First-principles data

compound  symmetry  system  theory  remark  result  experimental value
monoclinic Ti4CN3  P2/m, #10  -  HSE  -  mean density of states in a window of roughly ±0.2 eV centred on E_F 0.258 states/eV per atom  -
Ba2ZnWO6  Fm-3m  +1.2% biaxial strain in the (110) plane  GGA-PBEsol  -  lowest ω_opt(Γ) (< 0 if imaginary) 96.41 cm-1  -
tetragonal Pb4CdSe5  I4/m, #87  -  TM  -  calculated direct band gap 0.918 eV  -
rhombohedral InGa5BAs7  R3m, #160  -1.5% uniaxial deformation along [0001]  r²SCAN  -  lowest ω_opt(Γ) (< 0 if imaginary) 34.33 cm-1  -
Nb6InBi  Pm-3  -  r²SCAN  -  mean density of states in a window of roughly ±0.4 eV centred on E_F 1.070 states/eV per atom; largest normal-mode wavenumber at the simulation cell's Brillouin-zone center 197.0 cm-1; excess enthalpy over a mechanical mixture of Pm-3n Nb3In and Pm-3n Nb3Bi 6.107 meV per atom  -
PdCoO2 delafossite  -  under uniaxial strain of +1.5% in the [0001] direction, other dimensions fixed  PBEsol+DMFT  -  largest persistent d-electron local moment in the paramagnet 0.065 μ_B; largest instantaneous d-shell magnetic moment 1.040 μ_B; quasi-particle mass in units of the bare band mass 1.250  -
ScTaO4  Pnc2  -  rev-vdW-DF2  doubtful: it includes the strain energy of another functional's geometry  enthalpy of formation -3.39 eV per atom  -
wurtzite boron monophosphide  -  -  DFT-LDA  -  calculated band-gap energy 1.07 eV  BP (F-43m): band gap = 2.0 eV (298 K)
1T-hafnium disulphide  -  at a pressure of 8 GPa  PET-OMAD-S+D3(BJ) (machine-learned potential)  without LO-TO splitting  ω_max(Γ) 372 cm-1  HfS2 (1T, P-3m1) at ambient pressure: highest zone-centre phonon = 337.4 cm⁻¹ (single crystal, 300 K, Raman scattering)
cubic ScPdSn  F-43m, #216  -  MACE-MPA-0 (machine-learned potential)  -  volume 22.3 Å^3/atom  -
tetragonal Zr4AuAg  P4/mmm, #123  -  MACE-MPA-0 (machine-learned potential)  -  Hill shear modulus 37.70 GPa; VRH-averaged elastic modulus E 101.7 GPa; elastic stiffness c11 177.4 GPa; elastic stiffness c12 75.96 GPa; elastic stiffness c13 103.7 GPa; elastic stiffness c33 112.5 GPa  -
rhombohedral Ni4Ag  R-3m, #166  -  EAM (force field)  -  Hill shear modulus 45.61 GPa; VRH-averaged elastic modulus E 121.9 GPa; elastic stiffness c11 203.4 GPa; elastic stiffness c12 92.33 GPa; elastic stiffness c13 74.97 GPa; elastic stiffness c33 229.5 GPa  -